DFT results

crystal  symmetry  system  method  remark  result  measured
tetragonal Ag2 Cd1 Ge1 S4  I$\bar{4}$2m  lattice parameters set to Ag$_{2}$CdSnS$_{4}$ values  LDA  -  theoretical smallest direct gap 0.226 eV  unstrained Ag2 Cd1 Ge1 S4 (Pna21): band gap = 2.32 eV (UV/vis/NIR diffuse reflectance)
CsK4CuO2S  P4/mmm  -  HISS+SOC  -  volume 28.1 Å³/atom  -
InAlPAs  P2221  -  r2SCAN  -  transverse speed of sound in a polycrystal 3.025 km/s; elastic Debye temperature 346.9 K  -
tetragonal Cu1 In1 O3 S1 Sr2  P4/nmm  (001) in-plane biaxial strain of -0.8%  HSE06  -  theoretical smallest direct gap 2.026 eV; energy relative to the unstrained cell 1.240 meV/atom; mean in-plane stress, positive in tension -1.545 GPa  unstrained Cu1 In1 O3 S1 Sr2 (P4/nmm): band gap = 2.29 eV (powder, diffuse reflectance)
Cr4Mg  I4/m  -  MACE-MPA-0 (machine-learned potential)  -  formation energy 0.33 eV/atom  -
orthorhombic Bi2 O6 Te1  Ccce  -  EV93  -  theoretical smallest direct gap 2.116 eV  -
monoclinic Al2 K1 Rb1 S4  Pm  -  LDA  doubtful: the cell and its end members may not have kept one structure  energy of mixing from RbAlS2 and KAlS2 in the Ama2 structure 0.736 meV/atom  -
cubic Co1 Mg1  Pm$\bar{3}$m  -  r2SCAN  -  density of states within about 0.2 eV of the Fermi level 1.872 states/eV per atom; mean Fermi velocity 2.492 10⁵ m/s; spin polarisation near the Fermi level -78.87 %; largest spin moment on one atom 1.424 μB  -
cubic In1 Ni1 Ti1 Zn1  F$\bar{4}$3m  -  optB88-vdW  -  formation energy -0.19 eV/atom  -
rhombohedral Au1 Ba2 Cl1 O2  R$\bar{3}$m  -  MACE-MPA-0 (machine-learned potential)  -  bulk modulus 38 GPa  -
BeCu2SiS4  I-42m  +2% biaxial strain in the (100) plane  PBEsol  -  volume 16.5 Å³/atom  -
Nb6W  C2/m  -  GFN1-xTB (tight binding)  -  bulk modulus 108 GPa  -
trigonal Be2 Hg1 S4 Zn1  P3m1  -  PBEsol  -  bulk modulus 78 GPa  -
rhombohedral ordered Mg$_{0.8}$Zn$_{0.2}$Se  R3m  external pressure of 1.5 GPa  PET-MAD-S 1.6 (machine-learned potential)  -  volume 24.9 Å³/atom  -
rhombohedral ordered Mg$_{0.2}$Cd$_{0.8}$S  R3m  -  PET-MAD-S 1.6 (machine-learned potential)  -  bulk modulus 60 GPa  -
RbNaLi2Te2  P4mm  -  HSE06  doubtful  hole mass (harmonic mean over directions) 0.747 m_e  -
monoclinic Ca2 Hf1 O6 Sn1  C2/m  -  PBEsol  -  shear modulus (Hill average) 86.65 GPa; Young's modulus (Hill average) 221.6 GPa; Poisson's ratio (Hill average) 0.279; longitudinal speed of sound in a polycrystal 6.732 km/s; transverse speed of sound in a polycrystal 3.730 km/s  -
tetragonal Ca2 La4 Pd5 Pt1  I4/mmm  -  r2SCAN+SOC  doubtful: it includes the strain energy of another functional's geometry  formation energy -0.81 eV/atom  -
Pb2CdSnTe4  R-3m  -  MACE-MPA-0 (machine-learned potential)  -  lowest optical phonon at the zone centre (negative if imaginary) 29.76 cm⁻¹  -
cubic Al1 Ni2 Ta1  Fm$\bar{3}$m  (001) in-plane biaxial strain of +1%  PBEsol  -  density of states within about 0.2 eV of the Fermi level 0.585 states/eV per atom; mean Fermi velocity 3.553 10⁵ m/s; energy relative to the unstrained cell 1.194 meV/atom; mean in-plane stress, positive in tension 1.575 GPa  -
beta-Nb$_{2}$N  P$\bar{3}$1m  -  PBEsol  without LO-TO splitting  highest zone-center phonon 599 cm-1  -
cubic Au3 B1 Mg1  Pm$\bar{3}$m  -  HSE06  doubtful: it includes the strain energy of another functional's geometry  formation energy 0.02 eV/atom  -
wurtzite CdSe  -  external pressure of 4 GPa  HSE06@PBE  -  theoretical band gap 1.56 eV  CdSe (P63mc) at ambient pressure: band gap = 1.74 eV (300 K)
trigonal Ca1 La2 Te3  P$\bar{3}$m1  -  OFR2  -  formation energy -1.74 eV/atom  -
TiRhPtAl  I-4m2  on the lattice of TiCoPtAl  r2SCAN  -  mean Fermi velocity 3.540 10⁵ m/s  -
L11 CuNi  R$\bar{3}$m  -  HSE06  doubtful  magnetic moment 0.54 μB/atom  -
orthorhombic Al9 Mo2 W1  Fmmm  -  PBEsol  -  lowest optical phonon at the zone centre (negative if imaginary) -46.91 cm⁻¹  -
HfZr3Al4  Cm  -  PBEsol  -  bulk modulus 117 GPa  -
D022 Pd$_{3}$In  -  external pressure of 5 GPa  HSE06  -  volume 15.6 Å³/atom  -
tetragonal Cd2 Cl7 Tl3  I4/mmm  -  PBEsol  without LO-TO splitting  highest zone-center phonon 257 cm-1  -
trigonal Al1 In1 N3 Sc1  P3m1  external pressure of 2 GPa  PBEsol  without LO-TO splitting  highest zone-center phonon 669 cm-1  -
monoclinic Ag2 Se3 Te1 Y2  Cm  -  r2SCAN  -  electron effective mass 0.41 m_e  -